Compound  Space group  Case  Functional  Remark  Result  measured
Te  -  (0001) film, about 14 Å thick  PBEsol+D3(BJ)  -  electron work function 4.68 eV  -
Ga3Al3P2As4  P3m1  -  DFT (PBE)  doubtful: it includes the strain energy of another functional's geometry  formation energy from the elements -0.42 eV/atom  -
GaCoNa₂O₄ (010) surface  C2/m, No. 12  4.4 Å film  vdW-DF-cx  -  electron work function 3.14 eV  -
CaN₂  -  slab model of the (100) surface, about 9 Å thick, with Sr for the outermost Ca  PBE+D3  -  electron work function 2.18 eV  -
LaNbO4  I41/a  (001) surface, 14.7 Å film  DFT (PBE)  -  calculated E_gap 3.95 eV  bulk LaNbO4 (monoclinic fergusonite, C2/c): band gap 4.35 eV (powder, UV-vis diffuse reflectance)
CuSe₂ (100) surface  Pnnm, No. 58  10.0 Å film  DFT (PBE)  -  D(E) averaged from about 0.2 eV below to about 0.2 eV above EF 0.564 states/eV per atom  -
TaBiSe₄  Cm, No. 8  ultrathin sheet, 1 layer  PET-MAD-S 1.6 (machine-learned potential)  doubtful: it includes the strain energy of another functional's geometry  formation energy from the elements -0.46 eV/atom  -
wurtzite AlAs (101̄0) surface  P6₃mc, No. 186  3.5 Å film  SevenNet-l3i5 (machine-learned potential)  -  surface energy γ 0.51 J/m²  -
SiGe  R3m, No. 160  gallium-for-silicon substitution (Ga_Si) (next to 3 Ge and 1 Si), under +2.4% of biaxial strain in the (0001) plane ({111} on the underlying cubic axes), 1 in 16  DFT (PBEsol)  -  calculated energy separation between the highest filled and lowest empty states 0.000 eV; calculated widest gap in the density of states around EF 0.231 eV  Si0.5Ge0.5 (alloy, amorphous): optical gap 1.45 eV (film, hydrogenated a-Si,Ge:H, about 50 at.% Ge, glow discharge, Tauc plot)
CoRu  P3m1, No. 156  -  DFT (PBEsol)  -  D(E) averaged from about 0.4 eV below to about 0.4 eV above EF 1.149 states/eV per atom; spin polarisation near the Fermi level -3.32 %; maximum spin magnetic moment on a single atom 1.433 μ_B  -
GaIn₂As₂Sb  Imm2, No. 44  -  r2SCAN meta-GGA  -  V/N 28.5 Å³/atom  -
InLa₃  -  slab model of the (111) surface, about 9 Å thick  optB88-vdW  -  D(E) averaged from about 0.2 eV below to about 0.2 eV above EF 1.426 states/eV per atom  -
α-GeSe  -  ultrathin sheet, 1 layer  rVV10  -  ionisation energy 4.78 eV  GeSe (orthorhombic (GeS-type, Pnma)): ionisation energy 5.47 eV (photoemission)
ZnNiLa (101̄0) surface  P6̄2m, No. 189  12.6 Å film  DFT-LDA  -  D(E) averaged from about 0.2 eV below to about 0.2 eV above EF 0.797 states/eV per atom  -
AlCu  P-6m2  (11-20) surface, 5.5 Å film  DFT-LDA  doubtful: it includes the strain energy of another functional's geometry  surface energy γ 1.34 J/m²  -
TiN  -  slab model of the (112̄0) surface, about 7 Å thick, with Mo for the outermost Ti  DFT (PBEsol)  -  avg. NN distance rNN 2.039 Å; vertical distance between the top and bottom atoms 5.482 Å; nearest-neighbor distance between a substituted site and the rest of the film 1.960 Å  -